DFT results

With PET-OMat-S (machine-learned potential), we obtain for PtNi2Ge4 in R-3m a G_Hill of 49.27 GPa, a Young's modulus (Voigt–Reuss–Hill average) of 130.6 GPa, a c11 of 176.3 GPa, a c12 of 114.5 GPa, a c13 of 70.71 GPa and a c33 of 255.9 GPa.
With optB88-vdW, we obtain for Ba2Pt2Ga2SnPbGe2 in C2, No. 5 a V/N of 25.0 Å³ per atom.
With PBEsol, we obtain for the (10-10) surface of Y3Pd2Sn3 in P-62m (13.1 Å film) (remark: doubtful) a DOS within ~0.2 eV of EF of 0.629 states/eV per atom.
Calculations on RuCuCo2Al4 in I4/mmm with vdW-DF2 yield a DOS within ~0.4 eV of EF of 0.439 states/eV per atom.
With r²SCAN, we obtain for B2 TiRu in Pm-3m, No. 221 a DOS within ~0.2 eV of EF of 0.232 states/eV per atom and an average Fermi velocity of 6.952 10⁵ m/s.
With HSE06, we obtain for the (010) surface of InGa4AlSb6 in Cm (13.1 Å film) a computed smallest direct gap of 1.620 eV.
Calculations on Ag7Al3 in P-1, No. 2 with r²SCAN yield an a-axis length of 4.102 angstrom, a unit cell dimension b of 5.685 angstrom and a cell length c of 7.598 angstrom.
With PBEsol, we obtain for Y2Pd2Cu3 in C2/m, No. 12 an enthalpy of formation of -0.50 eV atom⁻¹.
Calculations on the point defect S_I in CaMn2I6 in P-31m, No. 162 (1 in every 18 substituted) with rVV10 yield a ΔE_sub of 0.86 eV.
With r2SCAN+D3(BJ), we obtain for the (110) face of Ir5InGa4 in P4/mmm, No. 123 (thickness t = 8.5 Å) a surface energy of 1.96 J/m².
Calculations on Nb substituting for Ir in CuNiIrS4 in Imma (1 in 4) with HSE06 (remark: doubtful: the cells may be in different spin or electronic states, so their differences needn't come from the stated change) yield a DOS within ~0.4 eV of EF of 0.220 states/eV per atom.
Calculations on the (100) face of SrIrPdGa2 in P4/nmm, No. 129 (thickness t = 4.3 Å) with PBEsol yield a work function φ of 3.01 eV.
With MS0, we obtain for Sr2Au3Ga4Sb in C222, No. 21 a DOS within ~0.4 eV of EF of 0.360 states/eV per atom.
With HSE06, we obtain for Ca2SnTe3 in P-3m1 a V/N of 32.7 Å³ per atom.
With rVV10, we obtain for the point defect Te_i (q = 0) in SnTe2 in P-3m1, No. 164 (simulation box of 27 atoms) (remark: doubtful: the cell, or its vacuum, may be too small for this result) a DOS within ~0.4 eV of EF of 0.545 states/eV per atom.
Calculations on Au3Sn2Ge2 in C2/m, No. 12 with r²SCAN yield an a-axis length of 12.17 angstrom, a unit cell dimension b of 3.962 angstrom, a cell length c of 7.531 angstrom, a calculated density of 10.57 g/cm³, an average distance from each atom to its closest neighbor of 2.644 angstrom and an angle between the a and c axes of the conventional cell of 122.6 degrees.
Calculations on Ti2Nb2C3 in P-1, No. 2 with r²SCAN yield an a-axis length of 3.117 angstrom, a unit cell dimension b of 5.327 angstrom and a cell length c of 5.384 angstrom.
Calculations on Ti3C2Si MAX phase with rev-vdW-DF2 yield a DOS within ~0.4 eV of EF of 0.311 states/eV per atom.
Calculations on the point defect Sn_Zn in AuCu3Zn4 in P4/mmm, No. 123 (1 in every 16 substituted) with PBEsol yield a ΔE_sub of 0.81 eV.
With r2SCAN+rVV10, we obtain for the (111) face of La6NiSn2 in Fm-3m, No. 225 (thickness t = 17.6 Å) a computed energy band gap of 0.00 eV.
Calculations on Pt2Pd8Sn in C2/m with r²SCAN yield a minimum distance between any two atoms of 2.762 angstrom.
With r²SCAN, we obtain for Mo3ScCo8 in P-1 (middle pair) (remark: doubtful: the cells may be in different spin or electronic states, so their differences needn't come from the stated change) a pairwise interaction energy ΔE_int (positive = repulsive) of -1.542 eV.
Calculations on a freestanding sheet of TaSnSSe3 with vdW-DF3-opt1 (remark: doubtful) yield a work function φ of 5.39 eV.
Calculations on the point defect Y_Mg in chalcopyrite MgSiAs2 (1 in every 16 substituted) with HSE06 (remark: doubtful: the k-mesh, or the interpolation on it, may be too coarse) yield a computed max. energy gap near EF of 1.583 eV. Measurements on undoped MgSiAs2 (I-42d) find a band gap of 1.83 eV.
With PET-OMAD-S (machine-learned potential), we obtain for Sr2SiGeH12 in R-3m a G_Hill of 23.19 GPa, a Young's modulus (Voigt–Reuss–Hill average) of 59.01 GPa, a c11 of 80.03 GPa, a c12 of 27.30 GPa, a c13 of 9.42 GPa and a c33 of 141.8 GPa.
Calculations on the (10-10) surface of ScHf2Rh4Zn in R-3m (3.9 Å film) with MACE-MPA-0 (machine-learned potential) yield a surface energy of 1.76 J/m².
Calculations on the (110) face of Sc4CoNi3 in P4/mmm, No. 123 (thickness t = 8.8 Å) with PBEsol yield an average distance from each atom to its closest neighbor of 2.559 angstrom, a slab thickness between the outermost nuclei of 6.712 angstrom and a minimum distance between any two atoms of 2.462 angstrom.
With PBEsol, we obtain for the (100) face of RbCuFCl2 in I4/mcm, No. 140 (thickness t = 7.3 Å) a surface energy of 0.20 J/m².
With HSE06, we obtain for Fe3Al in Fm-3m a maximum site-projected spin moment of 3.054 Bohr magnetons. In experiments on Fe3Al (Fm-3m), the ordered moment is 2.2 μB (for Fe, Fe_I site with eight Fe neighbours, ordered compound).
With BEEF-vdW, we obtain for the (101) face of Sr2YCu3O6 in P4/mmm, No. 123 (thickness t = 3.6 Å) (remark: doubtful: it includes the strain energy of another functional's geometry) a surface energy of 0.76 J/m².
With r²SCAN, we obtain for TaMoO4 in I41md, No. 109 a V/N of 11.4 Å³ per atom.
With r²SCAN, we obtain for Pd9AgBi2 in P4/mmm, No. 123 a DOS within ~0.4 eV of EF of 0.608 states/eV per atom.